Calculated properties

formula; method; volume [Å³/atom]; measured
perovskite potassium zinc trifluoride; PBEsol; 13.3; volume = 13.29 Å³/atom (diffraction)